First-principles data

MVS gives an ultrathin sheet of rhombohedral CrI3 (2-layer) a largest on-site spin moment of 3.336 Bohr magnetons.
DFT-HSE06 predicts that a neutral Pd vacancy in Rb2PdSSe (Imm2) (35-atom cell) has a largest on-site spin moment of 0.325 Bohr magnetons.
DFT-HSE06 predicts that a (100)-oriented surface of CrRbI3 (C2/m) (20.4 Å thin film) has a largest on-site spin moment of 3.857 Bohr magnetons.
HISS predicts that triclinic WCuO4 (remark: not the ground state) has a largest on-site spin moment of 0.809 Bohr magnetons. Experimentally, it has an ordered moment of 0.67 μB (triclinic cuproscheelite, for Cu).
r2SCAN+rVV10 gives the (110) surface of Ba2PoMnO6 (Fm-3m) (8.7 Å film) (remark: not the ground state) a largest on-site spin moment of 3.551 Bohr magnetons.
DFT (LDA) predicts that KMnSbI6 (P312) has a largest on-site spin moment of 4.671 Bohr magnetons.
DFT-HSE06 predicts that the (010) surface of Rb2TiF5 (Immm) (12.6 Å film) has a largest on-site spin moment of 0.785 Bohr magnetons.
DFT (LDA) gives Na2ScCrSe4 (P2/m) a largest on-site spin moment of 2.992 Bohr magnetons.
HLE16 gives a (110)-oriented surface of BiMnO4 (I4_1/amd) (7.7 Å thin film) a largest on-site spin moment of 3.175 Bohr magnetons.
EV93 predicts that EuI2 (Pbca) has a largest on-site spin moment of 6.690 Bohr magnetons.
r2SCAN+rVV10 gives MnKCl3 (P-1) a largest on-site spin moment of 4.378 Bohr magnetons. As measured, MnKCl3 (β, Pnma) has an ordered moment of 3.78 μB (for Mn, spiral magnetic structure).
MN15-L gives mercury on the silver site in AgNaC2N2 (R-3m) (1 in every 4 substituted) a largest on-site spin moment of 0.058 Bohr magnetons.
DFT-HSE06 predicts that a (100)-oriented surface of Mn3NaO6 (C2/m) (9.4 Å thin film) has a largest on-site spin moment of 3.380 Bohr magnetons.
DFT-r2SCAN predicts that OsRb2F2Cl4 (C2/m) has a largest on-site spin moment of 1.134 Bohr magnetons.
DFT-HSE06 gives a (001)-oriented surface of CrLaF6 (Fm-3m) (4.2 Å thin film) a largest on-site spin moment of 2.495 Bohr magnetons.
r2SCAN+rVV10 predicts that MoV2TiO6 (R3) (remark: doubtful) has a largest on-site spin moment of 1.995 Bohr magnetons.
HISS gives a (001)-oriented surface of Fe3N2 (Pnma) (11.0 Å thin film) a largest on-site spin moment of 3.443 Bohr magnetons.
DFT-HSE06 gives a (100)-oriented surface of MoCs2OCl5 (I4mm) (3.6 Å thin film) a largest on-site spin moment of 0.485 Bohr magnetons.
DFT-HSE06 gives chromium on the tantalum site in Ta2O5 (Pmmn) (x_Cr = 25%) (remark: doubtful: differences from other cells or methods may come from unequal k-meshes, smearings or other settings) a largest on-site spin moment of 0.912 Bohr magnetons.
DFT (LDA) gives Cr2MnAg2S6 (C2/m) a largest on-site spin moment of 3.086 Bohr magnetons.
DFT-r2SCAN predicts that a neutral vacant chlorine site in TlO3Cl (R3m) (periodic cell with 35 atoms) (remark: doubtful: the cell's symmetry or starting geometry may have kept it from a lower structure) has a largest on-site spin moment of 0.289 Bohr magnetons.
PBEsol+SOC gives Mo substituting for Si (site 1 of 3) in BaSi2 (Pnma) (1 in 16) a largest on-site spin moment of 1.086 Bohr magnetons and a magnitude of the largest atomic orbital magnetic moment of 0.006 Bohr magnetons.
DFT-PBEsol predicts that Mn2PrGe2 (I4/mmm) has a largest on-site spin moment of 1.815 Bohr magnetons. Experimentally, it has an ordered moment of 2.8 μB (for Mn, 2 K, neutron diffraction).
DFT-r2SCAN gives a neutral vacant tin site in PtSnO4 (P2/m) (periodic cell with 24 atoms) a largest on-site spin moment of 0.379 Bohr magnetons.
DFT-r2SCAN predicts that a (11-20)-oriented surface of CrRbSe2 (R3m) (3.8 Å thin film) has a largest on-site spin moment of 3.237 Bohr magnetons.
DFT-r2SCAN predicts that MgSnFeF6 (C2) has a largest on-site spin moment of 3.516 Bohr magnetons.
DFT-HSE06 gives FeW2MoS4 (P-1) a largest on-site spin moment of 3.518 Bohr magnetons.
DFT-HSE06 predicts that Se substituting for Bi in hexagonal K3Bi (P63/mmc) (1 in 6) has a largest on-site spin moment of 0.017 Bohr magnetons.
DFT-r2SCAN predicts that matlockite-type TbOCl has a largest on-site spin moment of 5.886 Bohr magnetons.
DFT-PBEsol gives a (110)-oriented surface of VMgO3 (Cmcm) (4.7 Å thin film) a largest on-site spin moment of 0.568 Bohr magnetons.
DFT (LDA) predicts that VRbP2S7 (C2) has a largest on-site spin moment of 2.117 Bohr magnetons.
DFT-r2SCAN gives the (111) surface of Tl2ReCl6 (Fm-3m) (16.9 Å film) (remark: not the ground state) a largest on-site spin moment of 2.037 Bohr magnetons.